compound & symmetry & case & method & result & observed \\
\hline
wurtzite GaP & P63mc & at 2 GPa & HSE06 hybrid DFT & cell length a 3.820 Å; c-axis length 6.297 Å; density ρ 4.202 g/cm³; mean NN distance 2.344 Å; shortest P–neighbor distance in the first coordination shell 2.344 Å; longest center-to-vertex distance in the P coordination polyhedron 2.354 Å & GaP (F-43m) at ambient pressure: density = 4.13 g/cm³ (theoretical density); GaP (P63mc): a = 3.842, c = 6.335 Å (nanostructure, synchrotron X-ray diffraction) \\
Ga8Si3GeO4 & C2, no. 5 & -1.5% biaxial strain in the (100) plane & r2SCAN meta-GGA & cell length a 7.208 Å; b-axis length 10.36 Å; c-axis length 7.022 Å; density ρ 4.932 g/cm³; mean NN distance 2.131 Å; shortest Ga–neighbor distance in the first coordination shell 2.053 Å & - \\
Al8PAs3Sb4 & C2, no. 5 & +0.75% uniaxial strain along [010] & r2SCAN meta-GGA & cell length a 8.334 Å; b-axis length 11.83 Å; c-axis length 8.339 Å; density ρ 3.871 g/cm³; mean NN distance 2.497 Å; shortest Sb–neighbor distance in the first coordination shell 2.651 Å & - \\
GaAlSe2 & I4/mcm, no. 140 & - & HSE06 hybrid DFT & cell length a 7.815 Å; c-axis length 6.208 Å; density ρ 4.461 g/cm³; mean NN distance 2.578 Å; shortest Al–neighbor distance in the first coordination shell 2.402 Å; longest center-to-vertex distance in the Al coordination polyhedron 2.402 Å & - \\
Mg2CdZnO4 & Cmmm, no. 65 & - & r2SCAN meta-GGA & cell length a 6.205 Å; b-axis length 8.783 Å; c-axis length 3.087 Å; density ρ 5.733 g/cm³; mean NN distance 2.152 Å & - \\
Hg4Zn2S3Te3 & P3m1 & at 4.5 GPa & r2SCAN meta-GGA & cell length a 4.203 Å; c-axis length 20.65 Å; density ρ 7.422 g/cm³; mean NN distance 2.465 Å; shortest S–neighbor distance in the first coordination shell 2.272 Å; longest center-to-vertex distance in the S coordination polyhedron 2.559 Å & - \\
Y4N2STe2 & C2/m, no. 12 & +0.8% uniaxial strain along [001] & HSE06 hybrid DFT & cell length a 13.88 Å; b-axis length 4.003 Å; c-axis length 10.47 Å; density ρ 5.130 g/cm³; mean NN distance 2.431 Å; shortest Y–neighbor distance in the first coordination shell 2.132 Å & - \\
BaCaSbBr & R-3m & - & r2SCAN meta-GGA & cell length a 5.251 Å; c-axis length 39.00 Å; density ρ 4.056 g/cm³; mean NN distance 3.210 Å & - \\
Fe3Co2Ni7 & C2, no. 5 & - & DFT (PBEsol) & cell length a 8.507 Å; b-axis length 4.945 Å; c-axis length 6.035 Å; density ρ 9.107 g/cm³; mean NN distance 2.449 Å; β angle of the conventional unit cell 90.50 ° & - \\
Ga2Al2N3P & R3m & -0.5% biaxial strain in the (0001) plane & r2SCAN meta-GGA & cell length a 3.265 Å; c-axis length 33.10 Å; density ρ 4.342 g/cm³; mean NN distance 1.976 Å; shortest N–neighbor distance in the first coordination shell 1.891 Å; longest center-to-vertex distance in the N coordination polyhedron 1.988 Å & - \\
CoPtNi2Si4 & Pm & - & r2SCAN meta-GGA & cell length a 5.207 Å; b-axis length 3.361 Å; c-axis length 5.758 Å; density ρ 7.969 g/cm³; mean NN distance 2.291 Å; β angle of the conventional unit cell 90.36 ° & - \\
Mo3Ru3Ga2 & R3m, no. 160 & - & r2SCAN meta-GGA & cell length a 4.337 Å; c-axis length 21.25 Å; density ρ 10.52 g/cm³; mean NN distance 2.626 Å; shortest Mo–neighbor distance in the first coordination shell 2.601 Å; longest center-to-vertex distance in the Mo coordination polyhedron 2.703 Å & - \\